Calculated properties

Mg₄LiS₄Cl in I4/mmm was studied in hybrid DFT (HSE06), where its calculated band gap equals 4.1 eV.
Within DFT-PBEsol, Hf3N4 in C2/m is found to have a calculated least direct gap of 0.91 eV. Experiment gives Hf3N4 (I-43d) a band gap of 1.8 eV (at an unstated temperature, by x-ray absorption and emission).
HgTi₂BC in R-3m (spin-paired calculation) was studied in DFT (r2SCAN), where its volume equals 13 Å³ per atom.
spinel magnesium gallium oxide in Fd-3m was studied in hybrid DFT (HSE06), where its calculated least direct gap equals 5.14 eV.
Within r2SCAN with spin-orbit coupling, ΔSCF scaled to measurement, InScSr₂O₄F₂ in P2₁/c is found to have an energy of Bi³⁺'s A band in absorption of 3.17 eV.
WCuCs₃S₅ in P2₁/m was studied in r2SCAN+rVV10, where its energy of formation equals -1.1 eV per atom.
The (10-12) surface of Lu2IrAl3 in P63/mmc was studied in DFT (r2SCAN), where its surface energy equals 1.7 J/m².
Sn₇Ti₈CuF₄₈ in P4/mmm was studied in DFT (r2SCAN), where its density equals 3.02 g/cm³ and its energy above competing phases equals 57 meV/atom.
Within r2SCAN+rVV10, AlGa₂Se₂S₂ in P-3m1 is found to have a density of 4.17 g/cm³, an energy above competing phases of 38 meV/atom and a cohesive energy of 3.91 eV/atom.
TaPaGa₂Ca₄O₁₂ in P-1 was studied in DFT (r2SCAN), where its shear modulus equals 76 GPa and its Young's modulus equals 198 GPa.
Pt₅La in P6/mmm was studied in DFT (r2SCAN), where its shear modulus equals 77 GPa and its Young's modulus equals 205 GPa.
silicon monoselenide (SiSe) in Cmc2₁ was studied in the study of doping limits (r2SCAN+rVV10, against HSE06's band edges), where its p-type doping limit above the valence-band top equals -1.34 eV.
Within DFT (r2SCAN), BiAgW₂Nb₄ in Cmcm is found to have a volume of 20 Å³ per atom.
Within DFT (r2SCAN), a Hf₁₀Ge₇(2-1-11) slab in P-31m is found to have a surface energy of 1.8 J/m².
AlCo₅Te₂ in I4/mmm was studied in DFT (r2SCAN), where its shear modulus equals 21 GPa and its Young's modulus equals 52 GPa.
Within r2SCAN+rVV10, Zn₃OF₄ in Cmcm is found to have a volume of 12 Å³ per atom.
Within r2SCAN+rVV10, WRbO₃ in Fd-3m is found to have a density of 7.15 g/cm³, an energy above competing phases of 156 meV/atom, a cohesive energy of 5.73 eV/atom and a states at Fermi level of 0.43 per eV per atom.
Within hybrid DFT (HSE06), AgBaAsS₃ in P2₁3 is found to have a calculated band gap of 3.5 eV.
an AlNaSe₂(11-1) slab in Cc was studied in DFT (r2SCAN), where its surface energy equals 0.4 J/m².
K3AgMg4(AsO4)2(PO4)2·4H2O in P1 was studied in derived from HSE06, and from the study of self-trapping (r2SCAN, with the carrier's self-interaction removed), with any spin-orbit correction, where its calculated band gap, with any spin-orbit shift, less the depth of the self-trapped hole's level equals 2.07 eV.
Within hybrid DFT (HSE06), In₂Ca₉O₁₂ in P-1 is found to have a calculated least direct gap of 4.80 eV.
Within DFT (r2SCAN), Pa2SnO6 in C2/c is found to have a calculated band gap of 2.1 eV.
Within r2SCAN+U, Mo₁₂Mg₁₁O₄₈ in C2/m is found to have a calculated band gap of 0.6 eV.
Within r2SCAN+rVV10, an AlCdSiP₃(101) slab in P2₁ is found to have a surface energy of 0.8 J/m².